Computed values

Task: estimate the LDA result for HfRh3 (space group Pm-3m).
Answer: volume 14.5 Å³ per atom
Experiment gives it a volume of 14.96 Å³/atom (diffraction).

Q: What does PET-MAD-S 1.6 (machine-learned potential) give for GaSb (-3.6% biaxial strain parallel to (001))?
A: The volume is 27.8 Å³ per atom.

Task: estimate the WC result for AlB2-type YB₂ (space group P6/mmm, No. 191) ((10-10) in-plane biaxial strain of +1.5%, no out-of-plane cell relaxation).
Answer: calculated band gap 0.00 eV
When unstrained YB2 (P6/mmm) is measured, the band gap is 0 eV (metallic, no gap).

Q: What does r2SCAN give for NaCl ((001) in-plane biaxial strain of +1.5%, no out-of-plane cell relaxation)?
A: The energy relative to the unstrained cell is 1.198 meV/atom and the mean in-plane stress, positive in tension is 1.005 GPa.